Simulation summary

Task: estimate the HSE06 hybrid DFT result for aluminum incorporated on the zinc sublattice (Al_{Zn}) (site 2 of 4) in Zn2HgSeTe2 (No. 156) (1 in 12).
Answer: calculated widest gap near the Fermi level 0.494 eV and calculated gap between filled and empty levels 0.000 eV

Task: estimate the TASK result for half-Heusler PdZrGe (No. 216).
Answer: calculated widest gap near the Fermi level 0.866 eV and calculated gap between filled and empty levels 0.866 eV

Q: What does HSE06 hybrid DFT give for AlLiRb2H6 (No. 164)?
A: The calculated widest gap near the Fermi level is 3.515 eV and the calculated gap between filled and empty levels is 3.515 eV.

Q: What does DD-RSH-CAM give for titanium incorporated on the vanadium sublattice (Ti_{V}) in VCaNaO4 (No. 63) (1 in 4) (remark: doubtful: the run may have ended in a false, metastable or unconverged electronic or spin state)?
A: The calculated widest gap near the Fermi level is 4.340 eV, the calculated gap between filled and empty levels is 0.000 eV and the largest spin moment on one atom is 0.455 μB.

Q: What does PBEsol+D3 give for wurtzite-stannite copper zinc germanium sulfide?
A: The calculated widest gap near the Fermi level is 0.478 eV and the calculated gap between filled and empty levels is 0.478 eV.
Experimentally, Cu2ZnGeS4 (Pmn21) has a band gap of 2.0 eV (orthorhombic).

Task: estimate the HSE06 hybrid DFT result for lithium incorporated on the cadmium sublattice (Li_{Cd}) in cadmium stannate (No. 55) (1 in 8).
Answer: calculated widest gap near the Fermi level 1.563 eV, calculated gap between filled and empty levels 0.201 eV, net spin moment of the cell 1 μB and largest spin moment on one atom 0.240 μB

Q: What does HSE06 hybrid DFT give for the neutral tellurium self-interstitial (Te_{i}) in Na6OTe2 (No. 164) (27-atom cell)?
A: The calculated widest gap near the Fermi level is 2.144 eV and the calculated gap between filled and empty levels is 2.144 eV.

Task: estimate the DD-PBE0 result for a neutral nitrogen interstitial (N_{i}) in lithium hexafluorohafnate (No. 162) (27-atom cell).
Answer: calculated widest gap near the Fermi level 7.539 eV and calculated gap between filled and empty levels 7.539 eV

Task: estimate the HSE06 hybrid DFT result for GaCoCr2O6 (No. 146) (remark: doubtful).
Answer: calculated widest gap near the Fermi level 2.790 eV

Task: estimate the HSE06 hybrid DFT result for In7GaP4As4 (Pmm2).
Answer: calculated widest gap near the Fermi level 0.907 eV and calculated gap between filled and empty levels 0.907 eV

Q: What does r²SCAN+D4 give for AlGa2In3As6 (No. 6)?
A: The calculated widest gap near the Fermi level is 0.387 eV and the calculated gap between filled and empty levels is 0.387 eV.

Task: estimate the r²SCAN0 result for indium incorporated on the gallium sublattice (In_{Ga}) (site 4 of 7) in AlGa7Se5S3 (No. 156) (1 in 21).
Answer: calculated widest gap near the Fermi level 2.812 eV and calculated gap between filled and empty levels 2.812 eV

Q: What does HSE06 hybrid DFT give for Ga2S2Se (No. 109)?
A: The calculated widest gap near the Fermi level is 3.440 eV and the calculated gap between filled and empty levels is 3.440 eV.

Q: What does AK13 give for Ta substituting for Mo in CsScMo2O8 (P-3m1) (1 in 6) (remark: doubtful: the cell's symmetry or starting geometry may have kept it from a lower structure)?
A: The calculated widest gap near the Fermi level is 3.970 eV and the calculated gap between filled and empty levels is 0.000 eV.

Q: What does DFT (PBEsol) give for GaBiO3 (No. 8)?
A: The calculated widest gap near the Fermi level is 2.057 eV and the calculated gap between filled and empty levels is 2.057 eV.

Task: estimate the HSE06 hybrid DFT result for barium magnesium fluoride (No. 36).
Answer: calculated widest gap near the Fermi level 9.169 eV and calculated gap between filled and empty levels 9.169 eV
Measurements on it find an optical gap of 9.5 eV (absorption onset from transmission and excitation spectra).

Q: What does HSE06 hybrid DFT give for barium incorporated on the francium sublattice (Ba_{Fr}) in AlLiFr2F6 (No. 164) (1 in 6) (remark: doubtful: the moment doesn't fit the electron count, so bands are partly filled on this k-mesh)?
A: The calculated widest gap near the Fermi level is 7.724 eV, the calculated gap between filled and empty levels is 0.000 eV, the net spin moment of the cell is 0.750 μB and the largest spin moment on one atom is 0.048 μB.

Q: What does r2SCAN meta-GGA give for iridium incorporated on the niobium sublattice (Ir_{Nb}) in potassium niobate (No. 6) (1 in 6)?
A: The calculated widest gap near the Fermi level is 1.418 eV and the calculated gap between filled and empty levels is 0.000 eV.

Q: What does DFT-LDA give for a neutral tin monovacancy (V_{Sn}) in a sheet of SnCu2Cl6 (36-atom cell)?
A: The calculated widest gap near the Fermi level is 1.128 eV and the calculated gap between filled and empty levels is 0.000 eV.

Q: What does r²SCAN0 give for Ni substituting for Cd in wurtzite CdS (P63mc) (1 in 18) (remark: doubtful)?
A: The calculated widest gap near the Fermi level is 3.073 eV and the calculated gap between filled and empty levels is 3.073 eV.
In the lab, undoped CdS (greenockite, P63mc) shows a band gap of 2.4 eV.

Task: estimate the DFT-LDA result for oxygen incorporated on the nitrogen sublattice (O_{N}) (next to 2 Ge and 2 Si) in SnGe2Si3N8 (No. 44) (1 in 16).
Answer: calculated widest gap near the Fermi level 2.168 eV and calculated gap between filled and empty levels 0.000 eV

Task: estimate the HSE06+D3(BJ) result for tellurium incorporated on the selenium sublattice (Te_{Se}) in Zr3S5Se (No. 1) (1 in 4).
Answer: calculated widest gap near the Fermi level 1.331 eV and calculated gap between filled and empty levels 1.331 eV

Task: estimate the HSE06 hybrid DFT result for GaAl3N4 (Cc).
Answer: calculated widest gap near the Fermi level 4.514 eV and calculated gap between filled and empty levels 4.514 eV
When Al0.75Ga0.25N (alloy, wurtzite, P63mc) is measured, the band gap is 5.25 eV (film, 300 K, deep-UV photoluminescence).

Q: What does DFT (PBEsol) give for a neutral O vacancy (3-fold site) in Cs4Sb2O5 (Cm) (44-atom cell)?
A: The calculated widest gap near the Fermi level is 1.505 eV and the calculated gap between filled and empty levels is 1.505 eV.